Computed values

## aluminum orthophosphate(100) slab (I-4), 10.1 Å film
TPSS results
remark: doubtful: it includes the strain energy of another functional's geometry
surface energy: 1.09 J/m2

## HfWO5 (Pmc21)
MACE-MPA-0 (machine-learned potential) results
volume: 18.0 Å³/atom

## ordered KTa0.5Nb0.5O3 (Fm-3m)
PW91 results
formation energy: -2.65 eV/atom

## lead iron tantalate (Fm-3m), neutral Pb-site vacancy, 40-atom cell
TPSS results
remark: not the ground state
net spin moment of the cell: 18 μB
largest spin moment on one atom: 3.702 μB

## CuNiTe2 (P-3m1)
PET-OMat-S (machine-learned potential) results
volume: 19.6 Å³/atom

## Al3BiAsSb(11-20) slab (P3m1), 8.6 Å film
DFT (r2SCAN) results
electron affinity: 3.99 eV

## BAs (P3m1), sheet, 4 layers
DFT (LDA) results
remark: doubtful
ionization energy: 4.91 eV

## NiMoP2 (P63/mmc), (10-10) surface, 5.8 Å film
DFT (PBE) results
density of states within about 0.2 eV of the Fermi level: 0.637 states/eV per atom

## tetragonal SrZrO3 (I4/mcm)
DFT (PBE) results
volume: 14.2 Å³/atom
measured: SrZrO3 (Pnma): volume = 13.79 Å³/atom (diffraction)

## ordered CrP0.5As0.5 (Pmn21)
DFT (PBEsol) results
lowest optical phonon at the zone centre (negative if imaginary): 159.8 cm⁻¹

## Mg5Zn2O7 (C2/m)
DFT (PBEsol) results
shortest distance between two atoms: 2.082 Å

## RhNiAl2 (P4/mmm)
SevenNet-l3i5 (machine-learned potential) results
formation energy: -0.87 eV/atom

## ordered Hf0.5Ti0.5O2 (Pc)
DFT (PBEsol) results
theoretical widest gap near the Fermi level: 3.124 eV
theoretical gap between filled and empty levels: 3.124 eV
measured: Hf0.5Ti0.5O2 (orthorhombic, Pbcn): optical gap = 3.42 eV (film, annealed, indirect allowed transition, XPS Hf:Ti 0.38:0.62, optical absorption)

## ordered LiMgAs0.5P0.5 (P-4m2)
MACE-MPA-0 (machine-learned potential) results
volume: 19.0 Å³/atom

## NbMo2WSe8 (Pmm2)
optB88-vdW results
remark: doubtful: it includes the strain energy of another functional's geometry
energy of mixing from NbW3Se8 and NbMo3Se8 in the Pmm2 structure: -0.752 meV/atom

## Sn2GePb(11-20) slab (P3m1), 9.2 Å film
DFT (PBEsol) results
work function: 3.99 eV

## ZnSnPAs (R3m), neutral Zn-on-P antisite, 28-atom cell
DFT (PBE) results
density of states within about 0.4 eV of the Fermi level: 0.175 states/eV per atom

## ordered SbOBr0.5I0.5 (P4mm), sheet, 1 layer
RPBE+D3 results
theoretical band gap: 1.13 eV

## ScY2AlO6 (P-6m2), (11-20) surface, 5.3 Å film
DFT (PBE) results
ionization energy: 4.86 eV

## ordered MoS1.5Te0.5 (P1)
PBE+D3(BJ) results
lattice constant a: 3.231 Å
lattice constant b: 5.560 Å
lattice constant c: 13.05 Å

## MoSeTe (P63mc), sheet, 1 layer
MS2 results
remark: doubtful: it includes the strain energy of another functional's geometry
formation energy: -0.47 eV/atom

## Fe (Fm-3m), (001) surface, 8.5 Å film
DFT (r2SCAN) results
remark: doubtful
density of states within about 0.2 eV of the Fermi level: 2.145 states/eV per atom

## Pd4Pt2Si3 (Amm2)
DFT (PBE) results
density of states within about 0.4 eV of the Fermi level: 0.205 states/eV per atom

## Ti3MoAl8 (Imm2), neutral Al-site vacancy (site 6 of 8), 24-atom cell, from the pure elements
DFT (PBEsol) results
formation energy: 1.83 eV

## L12 TiZn3 (Pm-3m)
optB86b-vdW results
remark: doubtful: it includes the strain energy of another functional's geometry
formation energy: -0.20 eV/atom

## C5Si7 (P3m1)
DFT (PBEsol) results
lattice constant a: 3.124 Å
lattice constant c: 16.57 Å

## ordered AlSb0.5As0.5 (P-4m2), Se-for-As substitution, 1 in 8
PBE+D3(BJ) results
remark: doubtful: it includes the strain energy of another functional's geometry
substitution energy: 0.38 eV

## ordered Ta0.25Nb0.75As0.5Sb0.5 (Pmm2)
DFT (PBEsol) results
formation energy: -0.31 eV/atom

## ordered Hf0.25Ti0.75O2 (P3m1)
DFT (PBE) results
formation energy: -3.07 eV/atom

## Ir3Pd (Pm-3m)
DFT (PBEsol) results
density: 20.01 g/cm³
mean distance to the nearest neighbour: 2.716 Å
lattice constant a: 3.842 Å
mean distance from Pd to its 12 nearest neighbours: 2.716 Å
mean distance from Ir to its 12 nearest neighbours: 2.716 Å

## ordered Sn0.2Si0.8C (P3m1), Al-for-Si substitution (site 1 of 4), 1 in 16
DFT (PBEsol) results
theoretical widest gap near the Fermi level: 1.147 eV
theoretical gap between filled and empty levels: 0.000 eV

## lead difluoride(111) slab (Fm-3m), 10.4 Å film
HSE06@PBE results
electron affinity: 2.26 eV